Computed values

In the lab, TlGaSe2 (I4/mcm) shows a density of 6.72 g/cm³ (TlSe type, high-pressure form II, directly measured density). With HSE06+D3, we obtain for TlGaSe2 [I4/mcm] a calculated lowest direct bandgap of 0.79 eV, a mass per unit volume of 7.23 g/cc and an E_compound − E_competing phases of -88 meV atom⁻¹.
In experiments on WO3 (monoclinic, P21/c), the band gap is 2.8 eV. With hybrid DFT (HSE06), we obtain for WO3 [No. 14] a calculated lowest direct bandgap of 3.13 eV.
Calculations on ordered Ga0.5Al0.5H3 [No. 148] with DFT (r2SCAN) yield a calculated lowest direct bandgap of 0.89 eV.
Calculations on SnAs2O6 [No. 162] with hybrid DFT (HSE06) yield a calculated lowest direct bandgap of 3.36 eV, a mass per unit volume of 5.43 g/cc and an E_compound − E_competing phases of 163 meV atom⁻¹.
Calculations on LiPbSb [No. 129] with DFT (r2SCAN) yield a calculated lowest direct bandgap of 1.05 eV.
Calculations on AsNS2F6 [No. 12] with hybrid DFT (HSE06) yield a calculated lowest direct bandgap of 3.33 eV.
Calculations on Pb2I3Br [P21/m] with r2SCAN+rVV10 yield a calculated lowest direct bandgap of 2.69 eV.
With hybrid DFT (HSE06), we obtain for GeTe [Imm2] a calculated lowest direct bandgap of 0.85 eV.
Calculations on Tl2BeSiTe4 [I-42m] with hybrid DFT (HSE06) yield a calculated lowest direct bandgap of 0.81 eV.
Measurements on InGaO3 (β-Ga2O3 type, C2/m) find a band gap of 3.3 eV (approximate). With hybrid DFT (HSE06), we obtain for hexagonal InGaO3 a calculated lowest direct bandgap of 3.51 eV.
Calculations on MgTi2Rh2Sn2 [No. 122] with hybrid DFT (HSE06) yield a calculated lowest direct bandgap of 1.22 eV.
Experiment gives LiBO2 (P21/c) an optical gap of 7.56 eV (vacuum-UV transmission cutoff). Experiment gives LiBO2 (phase not stated) a density of 2.18 g/cm³ (298 K, monoclinic). Calculations on LiBO2 [No. 26] with hybrid DFT (HSE06) yield a calculated lowest direct bandgap of 8.44 eV, a mass per unit volume of 2.89 g/cc and an E_compound − E_competing phases of 73 meV atom⁻¹.